DFT-r2SCAN run on aluminum hydride (AlH3) (Fd-3m) finished: formation energy per atom = -0.06 eV atom⁻¹ [experimental value: formation enthalpy -8.001 kJ/mol (powder, DSC)]